Simulation summary

In experiments on Nd2MoTe3O12 (Pnma), the volume is 14.87 Å³/atom (293 K, diffraction). At the r2SCAN+rVV10 level, orthorhombic Nd₂MoTe₃O₁₂ in Pnma shows a mean atomic volume of 15 Å³ per atom.

At the r2SCAN meta-GGA level, beta1-Mg₃In shows a mean atomic volume of 22 Å³ per atom.

At the r2SCAN meta-GGA level, rhombohedral Sr₃Pt₇B₂ in R3̄m shows a mean atomic volume of 17 Å³ per atom.

At the r2SCAN meta-GGA level, trigonal Ba₂Zn₆In in P3̄m1 shows a mean atomic volume of 23 Å³ per atom.

According to r2SCAN meta-GGA, rhombohedral MgCuAu₄Zn₂ in R3̄m has a mean atomic volume of 16 Å³ per atom.

At the r2SCAN meta-GGA level, hexagonal LiCaOCl in P6₃mc shows a mean atomic volume of 17 Å³ per atom.

According to r2SCAN meta-GGA, AgRuO3 in Pmmm has a mean atomic volume of 12 Å³ per atom.

At the r2SCAN meta-GGA level, Y3ScRu4 in P4/mmm shows a mean atomic volume of 19 Å³ per atom.

According to r2SCAN meta-GGA, cubic Zr₄MoPt in F4̄3m has a mean atomic volume of 21 Å³ per atom.

At the r2SCAN+rVV10 level, RuO4 in P-43n shows a mean atomic volume of 14 Å³ per atom.

According to r2SCAN+rVV10, triclinic C₁₃H₁₁BrN₂O in P1̄ has a mean atomic volume of 10 Å³ per atom.

According to r2SCAN+U, triclinic V₁₁Sb₉O₄₀ in P1̄ has a mean atomic volume of 11 Å³ per atom.